formula & space group & theory & result & measured \\
\hline
Cs2SiH6 & Fm-3m & HSE06 & calculated smallest valence-to-conduction band separation at the same k-point 3.80 eV & - \\
monoclinic Pb3Cr2(PO4)4 & P2_1/c & r2SCAN+U & calculated smallest valence-to-conduction band separation at the same k-point 3.42 eV & - \\
monoclinic PtSiS & Pc & r2SCANh & calculated smallest valence-to-conduction band separation at the same k-point 2.03 eV; crystallographic density Dx 8.59 g/cm^3 & - \\
monoclinic FeTa2S6 & Cm & HSE06 & calculated smallest valence-to-conduction band separation at the same k-point 2.09 eV & - \\
tetragonal LiMg2AlTe4 & I-4 & HSEsol & calculated smallest valence-to-conduction band separation at the same k-point 3.03 eV; crystallographic density Dx 3.97 g/cm^3 & - \\
MnReBr6 & Pnnm & r2SCAN+U & calculated smallest valence-to-conduction band separation at the same k-point 1.76 eV & - \\
orthorhombic KCu2Cl3 & Cmcm & HSE06 & calculated smallest valence-to-conduction band separation at the same k-point 3.71 eV & - \\
chalcopyrite magnesium silicon nitride & - & HSE06 & calculated smallest valence-to-conduction band separation at the same k-point 4.96 eV & MgSiN2 (Pna21): smallest direct gap = 6.35 eV (film, optical transmittance) \\
cubic antiperovskite Mg3PN & - & HSE06 & calculated smallest valence-to-conduction band separation at the same k-point 2.50 eV & - \\
monoclinic TeO2 (tellurium dioxide) & P2_1/c & HSE06 & calculated smallest valence-to-conduction band separation at the same k-point 4.40 eV & TeO2 (alpha-TeO2 (paratellurite), P41212): smallest direct gap = 3.79 eV (powder, diffuse reflectance spectroscopy) \\
triclinic Ag5Hg2Cl9 & P-1 & r2SCAN & calculated smallest valence-to-conduction band separation at the same k-point 1.64 eV & - \\
orthorhombic CsAgO & Cmcm & r2SCAN+rVV10 & calculated smallest valence-to-conduction band separation at the same k-point 1.58 eV & - \\
rhombohedral KIn(SO4)2 & R-3 & r2SCAN & calculated smallest valence-to-conduction band separation at the same k-point 5.17 eV & - \\
CsHgAsS4 & I-4 & HSE06 & calculated smallest valence-to-conduction band separation at the same k-point 3.37 eV & - \\
BeSiP2 & P-4m2 & HSE06 & calculated smallest valence-to-conduction band separation at the same k-point 1.71 eV & - \\
tetragonal NaMgP & P4/nmm & HSE06 & calculated smallest valence-to-conduction band separation at the same k-point 2.43 eV; crystallographic density Dx 2.04 g/cm^3; E_hull (compound itself excluded from the hull) -101 meV/atom & - \\
tetragonal AgHgTeCl & P4/nmm & HSE06 & calculated smallest valence-to-conduction band separation at the same k-point 0.66 eV & - \\
tetragonal K2VBr2Cl4 & I4/m & r2SCAN+U & calculated smallest valence-to-conduction band separation at the same k-point 1.00 eV & - \\
rhombohedral MgIn2S4 (magnesium indium sulfide) & R-3m & HSE06 & calculated smallest valence-to-conduction band separation at the same k-point 2.03 eV & - \\
orthorhombic KIO & Cmcm & HSE06 & calculated smallest valence-to-conduction band separation at the same k-point 2.87 eV & - \\
monoclinic BiMnSe2Br & C2/m & r2SCAN+rVV10 & calculated smallest valence-to-conduction band separation at the same k-point 1.51 eV & - \\
CrV(PO4)2F2 & P-1 & r2SCAN+U & calculated smallest valence-to-conduction band separation at the same k-point 0.64 eV & - \\
monoclinic RbAu2Br6Cl & Cc & HSE06 & calculated smallest valence-to-conduction band separation at the same k-point 1.77 eV & - \\
tetragonal Gd2ThO2S3 & I4mm & r2SCAN & calculated smallest valence-to-conduction band separation at the same k-point 0.99 eV & - \\
orthorhombic TlCdF3 (thallium cadmium fluoride) & Amm2 & HSE06 & calculated smallest valence-to-conduction band separation at the same k-point 5.41 eV & - \\
tetragonal RbF2 & I4/mmm & r2SCAN & calculated smallest valence-to-conduction band separation at the same k-point 1.91 eV & - \\
NaAgO2 & C2/m & r2SCAN & calculated smallest valence-to-conduction band separation at the same k-point 1.36 eV & - \\
tetragonal zircon BVO & I4_1/amd & r2SCAN+U & calculated smallest valence-to-conduction band separation at the same k-point 2.91 eV & - \\
tetragonal Ag2CdI4 (silver cadmium iodide) & I-4 & HSE06 & calculated smallest valence-to-conduction band separation at the same k-point 2.86 eV & - \\
monoclinic TcO(SO4) & C2/c & r2SCAN & calculated smallest valence-to-conduction band separation at the same k-point 0.79 eV & - \\
trigonal NaReO4 (sodium perrhenate) & P3_121 & HSE06 & calculated smallest valence-to-conduction band separation at the same k-point 6.16 eV & - \\
monoclinic Bi2Hg3S2Cl8 & C2/m & HSE06 & calculated smallest valence-to-conduction band separation at the same k-point 4.12 eV & band gap = 3.26 eV (optical measurement) \\